PET-OMAD-S (machine-learned potential) run on Al4P3As in R3m, #160 finished: mean atomic volume = 21 Å^3/atom
r2SCAN+rVV10 run on MgO (magnesia), (110)-plane biaxial strain: +2% finished: mean atomic volume = 9 Å^3/atom [experiment: unstrained MgO (Fm-3m): volume = 9.35 Å³/atom (300 K, diffraction)]
PET-OMAD-S (machine-learned potential) run on LiH (lithium hydride) in Fm-3m, #225 finished: mean atomic volume = 8 Å^3/atom [experiment: volume = 8.16 Å³/atom (diffraction)]
DFT (PBE) run on Ga3Ni2 in P-3m1 finished: mean atomic volume = 14 Å^3/atom [experiment: volume = 13.89 Å³/atom (diffraction)]
rSCAN run on layered alpha-lithium aluminum oxide finished: mean atomic volume = 8 Å^3/atom [experiment: LiAlO2 (P41212): volume = 10.43 Å³/atom (345 K, diffraction)]
PET-OMAD-S (machine-learned potential) run on baddeleyite-type titania finished: mean atomic volume = 10 Å^3/atom [experiment: volume = 8.68 Å³/atom (diffraction)]
GFN1-xTB (tight binding) run on zinc-blende AlAs in F-43m finished: mean atomic volume = 22 Å^3/atom [experiment: volume = 22.67 Å³/atom (diffraction)]
DFT-LDA run on ZrPtGe in F-43m finished: mean atomic volume = 19 Å^3/atom [experiment: ZrPtGe (Pnma): volume = 16.91 Å³/atom (295 K, diffraction)]
PBE+D4 run on GaBAs2 in R3m, #160 finished: mean atomic volume = 18 Å^3/atom
PET-OMat-S (machine-learned potential) run on ZnTe (zinc telluride) finished: mean atomic volume = 30 Å^3/atom [experiment: volume = 28.22 Å³/atom (diffraction)]
PBE+rVV10L run on rock-salt tin arsenide in Fm-3m, #225 finished: mean atomic volume = 24 Å^3/atom
PET-OMAD-S (machine-learned potential) run on double perovskite Cs2NaInF6 finished: mean atomic volume = 18 Å^3/atom [experiment: volume = 17.65 Å³/atom (diffraction)]
PET-OMat-S (machine-learned potential) run on VGeSi in P4/nmm, #129 finished: mean atomic volume = 14 Å^3/atom
DFT (PBEsol) run on zinc-blende cadmium sulphide in F-43m, #216 finished: mean atomic volume = 25 Å^3/atom [experiment: volume = 24.81 Å³/atom (diffraction)]
PET-OMAD-S (machine-learned potential) run on ZnIn2Se4 in I-4 finished: mean atomic volume = 26 Å^3/atom [experiment: volume = 26.60 Å³/atom (diffraction)]
PET-OMat-S (machine-learned potential) run on quartz (silicon dioxide) in P3221, #154 finished: mean atomic volume = 13 Å^3/atom [experiment: volume = 12.56 Å³/atom (diffraction)]
DFT (PBEsol) run on rock-salt BaS in Fm-3m finished: mean atomic volume = 32 Å^3/atom [experiment: volume = 32.58 Å³/atom (diffraction)]
DFT (r2SCAN) run on BeZnS2 in P-4m2, #115, uniaxial [100] strain of +0.5% finished: mean atomic volume = 17 Å^3/atom
MS2 run on GaAlP2 in P-4m2, #115 finished: mean atomic volume = 21 Å^3/atom
PET-OMAD-S (machine-learned potential) run on YZn in R-3m, #166 finished: mean atomic volume = 22 Å^3/atom [experiment: YZn (Pm-3m): volume = 22.90 Å³/atom (diffraction)]
DFT-LDA run on NiAl (nickel monoaluminide) in R-3m, #166 finished: mean atomic volume = 12 Å^3/atom [experiment: NiAl (Pm-3m): volume = 11.96 Å³/atom (diffraction)]
PBE+D3(BJ) run on BaClI in P4/nmm, #129 finished: mean atomic volume = 36 Å^3/atom
DFT-LDA run on cubic Laves phase SrRh2 finished: mean atomic volume = 18 Å^3/atom
DFT (PBEsol) run on Ag3Al in Fm-3m, #225 finished: mean atomic volume = 16 Å^3/atom